Computed values

crystal & symmetry & case & method & remark & result & experiment \\
\hline
Y$_{5}$Ge$_{2}$O$_{12}$ & #12 & - & PBEsol & without LO-TO splitting & highest phonon wavenumber at q = 0 (without LO–TO splitting) 666 1/cm & - \\
Sc$_{2}$Ru$_{3}$Al & #65 & - & r2SCAN & - & DOS within ~0.2 eV of E$_{F}$ 0.825 states/eV per atom; Drude ħω_p (rms average over x, y and z) 5.609 eV; direction-averaged resistivity scaling figure of merit (ρ$_{0λ}$) 8.454 10⁻¹⁶ Ω m² & - \\
RbNa2H3 & Immm & - & PBEsol & - & transverse sound velocity v$_{t}$ of the polycrystalline aggregate 2.476 km s⁻¹; θ$_{D}$^el 310.9 K & - \\
CrAlGa3 & R-3m & - & PBEsol & - & θ$_{D}$^el 460.7 K & - \\
Pb$_{2}$CdS$_{3}$ & #164 & - & GLLB-SC & - & electron effective mass 0.29 m_0 & - \\
Li4CuAsBrCl & Imm2 & - & optPBE-vdW & - & cell volume per atom 22.5 A^3/atom & - \\
CaTi2O4-type magnesium aluminate & - & +1% uniaxial strain along [001] & rigid-ion Morse (force field) & - & cell volume per atom 8.5 A^3/atom & unstrained MgAl2O4 (Fd-3m): volume = 9.45 Å³/atom (diffraction) \\
Na$_{2}$Sc$_{2}$S$_{3}$Te & #5 & on the lattice of Na2Al2S3Te & TASK & - & theoretical lowest direct band-gap energy E$_{dir}$ 3.441 eV & - \\
SnHfSi$_{2}$O$_{8}$ & #10 & - & r2SCAN & - & mean Hf-site bond distance (CN = 6) 2.049 Å & - \\
K2NiCl4 & P4/mmm & - & PET-OMAD-S (machine-learned potential) & - & Hill-averaged shear modulus G$_{H}$ 7.51 GPa; polycrystalline Young's modulus (Hill) 19.02 GPa; C11 29.11 GPa; C12 3.10 GPa; C13 8.82 GPa; C33 22.19 GPa & - \\
Nb$_{2}$TaVC$_{4}$ & #166 & - & HSE06 & - & formation enthalpy -0.64 eV/atom & - \\
La$_{2}$SnSi$_{3}$Sb$_{2}$ & #69 & - & PBEsol & - & DOS within ~0.4 eV of E$_{F}$ 0.594 states/eV per atom; Hill-averaged shear modulus G$_{H}$ 34.58 GPa; polycrystalline Young's modulus (Hill) 89.43 GPa; frequency of the highest optical mode at Γ in the computed cell 207.6 1/cm; ν$_{VRH}$ 0.293; polycrystalline P-wave velocity 4.257 km s⁻¹ & - \\
L21 Co$_{2}$MnGa & - & +2% biaxial strain in the (111) plane & TPSS & - & DOS within ~0.2 eV of E$_{F}$ 0.616 states/eV per atom; ⟨v$_{F}$⟩ 1.953 10⁵ m/s; electron spin polarization in an energy window around E$_{F}$ 60.95 %; maximum spin magnetic moment on a single atom 2.741 μB & unstrained Co2MnGa (L21, Fm-3m): ordered moment = 3 μB (for Mn) \\
ScAg$_{2}$In$_{4}$ & #123 & - & PET-MAD-S 1.6 (machine-learned potential) & - & cell volume per atom 22.2 A^3/atom & - \\
KRbH$_{2}$F$_{4}$ & #97 & at 2 GPa & HSE06 & - & theoretical E$_{g}$ 9.30 eV & - \\
Mn2Fe2PdPt & P2/m & - & PBEsol+SOC & not the ground state & net magnetization 2.21 μB per atom & - \\
SrSnS$_{2}$ & #123 & - & PBEsol & - & bulk elastic modulus 58 GPa & - \\
Al2SiGeTe6 & Cm & - & rVV10 & - & electron effective mass 0.10 m_0 & - \\
D019 Ni$_{3}$Sn & - & -0.8% biaxial strain in the (0001) plane & r2SCAN & - & DOS within ~0.2 eV of E$_{F}$ 0.566 states/eV per atom; strain energy 1.777 meV per atom; average of the two in-plane principal stresses (tension taken as positive) -2.879 GPa & - \\
Mg$_{3}$Cd$_{3}$Se$_{2}$Te$_{4}$ & #156 & +0.5% biaxial strain in the (0001) plane & HSE06 & - & theoretical E$_{g}$ 1.76 eV & - \\
La$_{2}$Ru$_{2}$Zn & #71 & - & PET-OMat-S (machine-learned potential) & - & lowest q = 0 optical phonon frequency ν$_{opt}$ (minus sign if imaginary) 22.37 1/cm & - \\
Pt$_{4}$Ni$_{6}$LiAu & #139 & - & MACE-MPA-0 (machine-learned potential) & - & bulk elastic modulus 166 GPa & - \\
Ca$_{2}$HgCuP$_{2}$ & #187 & - & PET-MAD-S 1.6 (machine-learned potential) & without LO-TO splitting & highest phonon wavenumber at q = 0 (without LO–TO splitting) 283 1/cm & - \\
SnSTe & #24 & -1% uniaxial strain along [100] & PBEsol & - & strain energy 0.188 meV per atom; uniaxial stress (tension positive) -0.184 GPa & - \\